Ca3Rh4Sn13 (Pm-3n): calculated and measured properties

C11: calculated: DFT (r2SCAN) 138 GPa | expt.: 139.1 GPa (ternary stannide, 200 K)
Band gap: calculated: DFT (r2SCAN) 0.00 eV | expt.: 0 eV (ternary stannide, a metal, no gap)
Debye temperature: calculated: DFT (r2SCAN) 233 K | expt.: 213 K (polycrystal, calorimetric, T³ term of low-temperature specific heat)
C44: calculated: DFT (r2SCAN) 22.3 GPa | expt.: 18.6 GPa (ternary stannide, 200 K)
C12: calculated: DFT (r2SCAN) 50.5 GPa | expt.: 73.3 GPa (ternary stannide, 200 K)